DFT results

Formula	Symmetry	Case	Functional	Remark	Result	lab value
monoclinic Ti4CN3	C2/m	-	PET-OMat-S (machine-learned potential)	-	arithmetic mean of the Voigt and Reuss shear moduli 172.5 GPa; E_Hill 424.4 GPa; ν_VRH 0.230; longitudinal wave speed cL in a polycrystal 9.712 km/s; isotropic aggregate VS 5.748 km/s; Debye characteristic temperature from elastic data 887.0 K	-
tetragonal strontium hafnium zirconium oxide Sr2HfZrO6	I4/m	point defect Ca_{Sr}, 1 out of 6	PBEsol	-	calculated largest energy gap near the Fermi level 3.903 eV; calculated electronic gap between occupied and empty levels 3.903 eV	-
orthorhombic calcium iodide CaI2	Pnnm	(001)-oriented surface, t_film = 9.1 Å	HSE06@PBE	-	calculated minimum direct band gap 4.804 eV	-
RuVO4	Cmmm	(100) surface, 6.5 Å film	PBE	-	work function Φ 5.27 eV	-
monoclinic intermetallic HfZrIn2	P21/m	(010)-oriented surface, t_film = 4.1 Å	PBEsol	doubtful	N(E) within ~0.2 eV of EF 0.847 states/eV per atom	-
monoclinic indium gallium aluminum phosphide In5Ga2AlP8	Pm	-	PBEsol	-	average nearest-neighbor distance around Ga (CN = 4) 2.401 Å	-
hexagonal tantalum tungsten nitride TaW2N3	P-6m2	point defect Ta_{W}^0, 24-atom cell, chemical potentials of the pure elements	LDA	doubtful: it includes the strain energy of another functional's geometry	defect formation enthalpy ΔHf -2.41 eV	-
CdZnS2	P3m1	(11-20) surface, 5.9 Å film	PBE+D4	-	ionisation energy 6.12 eV	-
orthorhombic HfPtS2Se2	Imm2	(110)-oriented surface, t_film = 15.8 Å	RPBE	-	CBM depth below vacuum 5.29 eV	-
monoclinic tin germanide SnGe9	Cm	point defect V_{Ge}^0 (site 5 of 9), 30-site supercell, μ_Sn at the Sn-rich limit	r2SCAN	doubtful: it includes the strain energy of another functional's geometry	defect formation enthalpy ΔHf 2.81 eV	-
BaB6	Pm-3m	Cs substituting for Ba, 1 in 4	HSE06	doubtful	M_tot per cell 0.245 Bohr magnetons; maximum spin magnetic moment on a single atom 0.006 Bohr magnetons	-
α-Sn	Fd-3m	(111) surface, 11.5 Å film, hydrogen-capped	r2SCAN+SOC	-	CBM depth below vacuum 4.55 eV	-
rhombohedral Ga2Al2P3As	R3m	(11-20)-oriented surface, t_film = 3.9 Å	PBE	-	calculated Eg 1.99 eV	-
In5GaAl2N8	Pm	-	GFN1-xTB (tight binding)	-	alloy formation enthalpy from the Pmc21 parent compounds Ga3AlN4 and In3AlN4 -23.97 meV/atom	-
bcc Tl	-	(111)-oriented surface, t_film = 16.1 Å	RPBE	doubtful	N(E) within ~0.2 eV of EF 0.306 states/eV per atom	-
tetragonal intermetallic FeRu	P4/mmm	-	MACE-MPA-0 (machine-learned potential)	-	arithmetic mean of the Voigt and Reuss shear moduli 85.56 GPa; E_Hill 223.0 GPa; second-order elastic constant C11 316.9 GPa; second-order elastic constant C12 50.48 GPa; second-order elastic constant C13 189.8 GPa; second-order elastic constant C33 255.3 GPa	-
trigonal In2PAs	P3m1	(11-20)-oriented surface, t_film = 4.2 Å	HSE06@PBE	-	calculated Eg 2.48 eV	-
orthorhombic GaPO4	C2221	(110)-oriented surface, t_film = 14.5 Å	LDA	-	calculated minimum direct band gap 4.377 eV	bulk GaPO4 (P3121): band gap 7.1 eV
monoclinic In3Ga3As2P3Sb	Pm	-	MS2	doubtful: it includes the strain energy of another functional's geometry	formation energy from the elements -0.22 eV/atom	-
B-Nb2O5	C2/c	point defect V_{O}^0 (next to 3 Nb), 28-site supercell, μ_O at the O-rich limit	PW91	doubtful: it includes the strain energy of another functional's geometry	defect formation enthalpy ΔHf 5.78 eV	-
IrO2	P42/mnm	(100) surface, 11.3 Å film	LDA	-	work function Φ 6.49 eV	-
monoclinic SnGeSi4O12	C2	-	PBEsol	-	formation energy from the elements -2.42 eV/atom	-
trigonal Ga2AlP2Sb	P3m1	point defect Ge_{P} (next to 1 Al and 3 Ga), 1 out of 8	WC	doubtful: it includes the strain energy of another functional's geometry	substitution energy E_sub 0.92 eV	-
trigonal InGaNAs	P3m1	(11-20)-oriented surface, t_film = 5.6 Å	PBE	-	ionisation energy 4.79 eV	-
monoclinic Hf2ZrS3Se3	Cm	ultrathin sheet, 2-layer-thick film	PBE+D3(BJ)	-	cleaving energy 0.43 J/m^2	-
ε-ZrH2	I4/mmm	point defect H_{i}^0, 24-site supercell, μ_H at the H-rich limit	r2SCAN	-	defect formation enthalpy ΔHf 0.51 eV	-
MoSSe	P63mc	sheet, 2 layers	LDA	-	direction-averaged hole mass mh (harmonic mean) 1.061 m_e	-
InTe	-	(110) film, about 11 Å thick	PBEsol	doubtful	N(E) within ~0.2 eV of EF 0.500 states/eV per atom	-
trigonal cadmium zinc telluride CdZnTe2	P3m1	point defect Al_{Zn}, 1 out of 9	HSE06	-	M_tot per cell 0.999 Bohr magnetons; maximum spin magnetic moment on a single atom 0.062 Bohr magnetons	-
trigonal Mo4SSeTe6	P3m1	point defect S_{Mo}^0 (site 4 of 4), cell size N_atoms = 36	r2SCAN+rVV10	-	mean outward displacement of first-shell atoms from the defect site 0.151 Å; displacement d_max of the most displaced host atom 0.336 Å	-
tetragonal SiS2	I-42d	neutral S-on-Si antisite, 24-atom cell, Si-rich	r2SCAN	-	defect formation enthalpy ΔHf 5.87 eV	-
tetragonal intermetallic CaMnZn2	P4/nmm	(100)-oriented surface, t_film = 4.0 Å	LDA	doubtful: it includes the strain energy of another functional's geometry	surface energy 1.24 J/m^2	-